First-principles data

- Nb3Pd2 in I4/mmm: PBEsol (remark: without LO-TO splitting) ω_max(Γ) 238 cm⁻¹
- Ga2BNAs2 in #8: rev-vdW-DF2 N(E) within ~0.4 eV of EF 0.101 states/eV per atom
- MgAgCu2 in I4/mmm: EAM (force field) Voigt–Reuss–Hill shear modulus 28.14 GPa, polycrystalline Young's modulus (Hill) 77.54 GPa, elastic stiffness c11 129.2 GPa, elastic stiffness c12 91.65 GPa, elastic stiffness c13 98.85 GPa, elastic stiffness c33 115.5 GPa
- Ti2S3Se in #6: rVV10 E_f -1.36 eV/atom
- Al2GaIn3Sb6 in #115: PBEsol Voigt–Reuss–Hill shear modulus 24.64 GPa, polycrystalline Young's modulus (Hill) 63.07 GPa, elastic stiffness c11 85.56 GPa, elastic stiffness c12 21.60 GPa, elastic stiffness c13 36.49 GPa
- D019 Ir3Mo: HISS (remark: without LO-TO splitting) ω_max(Γ) 220 cm⁻¹
- AgLiNaAs in #216: PBEsol B0 52 GPa
- Al4P3As in Amm2: PBEsol (remark: without LO-TO splitting) ω_max(Γ) 426 cm⁻¹
- GaIn3N2As2 in #8, +1% biaxial (010) strain at constant perpendicular cell length: PBEsol E(ε) − E(0) 2.538 meV atom⁻¹, mean in-plane normal stress in the tension-positive convention 2.023 GPa
- FeW3 in #65: PBEsol polycrystalline Poisson's ratio ν (Hill average) 0.300, speed of sound (longitudinal, polycrystalline) 5.142 km/s, isotropic aggregate VS 2.749 km/s, Debye temperature from elastic wave velocities 374.3 K
- LuSi2TaO8 in #119: PBEsol orientationally averaged refractive index in the long-wavelength limit 2.052, birefringence Δn (ne − no) 0.079
- CsNaCd2As2 in P-3m1: r2SCAN E_f -0.50 eV/atom
- NbTiHfN3 in #107: r2SCAN lowest zone-center optical phonon frequency (negative if imaginary) 128.5 cm⁻¹
- HgCu2GeSe2Te2 in #42: PET-MAD-S 1.6 (machine-learned potential) E_f -0.21 eV/atom
- La2PdSi in Amm2: SevenNet-0 (machine-learned potential) average volume per atom 26.3 Å^3/atom
- RbKNa4H6 in C2/m: PBEsol (remark: doubtful) directionally averaged hole effective mass (harmonic mean) 1.528 m0
- KCsSb2O4 in #5: B3PW91 excess enthalpy over a mechanical mixture of C2/c CsSbO2 and C2/c KSbO2 9.638 meV atom⁻¹
- Ag2Al2SSe3 in C2: r2SCAN calculated electronic band gap 1.97 eV
- WRu3O8 in #71: HISS (remark: doubtful: the cell and its end members may not have kept one structure) excess enthalpy over a mechanical mixture of P42/mnm RuO2 and P42/mnm WO2 -182.3 meV atom⁻¹
- Cu3Pt in #194: PET-OMAD-S (machine-learned potential) Debye temperature from elastic wave velocities 282.4 K
- WNbHfC2 in #160: HSE06 average volume per atom 12.9 Å^3/atom
- HgZnSeTe in #156, +3% (001) biaxial strain: PET-OMAD-S (machine-learned potential) (remark: without LO-TO splitting) ω_max(Γ) 209 cm⁻¹
- Cd3HgSe2Te2 in P3m1: PBEsol elastic stiffness c44 11.61 GPa, polycrystalline Poisson's ratio ν (Hill average) 0.362, speed of sound (longitudinal, polycrystalline) 3.197 km/s, isotropic aggregate VS 1.487 km/s, Debye temperature from elastic wave velocities 158.2 K
- CdPbSe2 in #129: HSE06 E_f -0.59 eV/atom
- Pb2CdS2Se in P-3m1: PET-OMat-S (machine-learned potential) Voigt–Reuss–Hill shear modulus 18.80 GPa, polycrystalline Young's modulus (Hill) 50.56 GPa, elastic stiffness c11 74.30 GPa, elastic stiffness c12 44.48 GPa, elastic stiffness c13 42.07 GPa, elastic stiffness c33 82.56 GPa
- InGaAl2N4 in P-42m, at 2.5 GPa: LDA average volume per atom 11.4 Å^3/atom
- Cu3Cr in #221: rVV10 (remark: not the ground state; without LO-TO splitting) ω_max(Γ) 249 cm⁻¹
- SnInTe3 in #162: HSE06+D3(BJ) B0 33 GPa
- α-Ge3N4, +1.2% (11-20) biaxial strain: PBEsol (remark: doubtful: the cell isn't fully relaxed) lowest zone-center optical phonon frequency (negative if imaginary) 113.1 cm⁻¹, average high-frequency dielectric constant 5.271, orientationally averaged refractive index in the long-wavelength limit 2.296 [experiment: unstrained Ge3N4 (Fd-3m): refractive index 2.4 (Brillouin scattering combined with laser ultrasonics)]
- ZnAu2SiTe4 in #121: OFR2 average volume per atom 28.8 Å^3/atom
- RhNaCs2Cl6 in #225: HISS+SOC calculated direct band gap 3.882 eV
- PdCs2F6 in #164, at 10 gigapascals: LDA average volume per atom 13.8 Å^3/atom [experiment: PdCs2F6 (Fm-3m) at ambient pressure: volume 20.25 Å³/atom (diffraction)]